Simulation summary

crystal; symmetry; system; method; V/N [Å3/atom]; expt.
GeO2; #119; -; PBE+D3(BJ); 17.0; GeO2 (P42/mnm): volume = 9.26 Å³/atom (diffraction)
Ge4S2SeTe; I-4m2; -; MACE-MPA-0 (machine-learned potential); 22.6; -
ZnNi2O4; #227; moments aligned ferromagnetically; DFT (PBE); 10.1; -
ordered Si0.5Sn0.5; #119; pressurized to 6 GPa; DFT (PBE); 20.3; -
NaAs; #19; pressurized to 4 GPa; DFT (PBEsol); 21.2; -
stannite Cu2ZnGeSe4; #121; pressurized to 2 GPa; DFT-LDA; 21.0; Cu2ZnGeSe4 (I-42m) at ambient pressure: volume = 21.73 Å³/atom (diffraction)
SnGeSi12; R3m; +0.75% biaxial strain in the (0001) plane; DFT (PBEsol); 21.3; -
Hg3Zn3SeTe5; #156; -; r2SCAN meta-GGA; 31.0; -
TiSi2O6; #5; -2% equibiaxial strain in (001); CHGNet 0.3.0 (machine-learned potential); 15.5; -
ordered Mg0.5Hg0.5S5; #12; -; DFT-LDA; 20.5; -
Li6SiMoO8; #6; -; PET-OMAD-S (machine-learned potential); 10.5; -
W2TeO9; #65; -; DFT (PBE); 15.1; -